Na2Ho2B2TeO10 (P21/c): calculated and measured properties

Volume
- calculated, DFT-r2SCAN: 11.91 Å³/atom
- expt.: 12.03 Å³/atom (293 K, diffraction)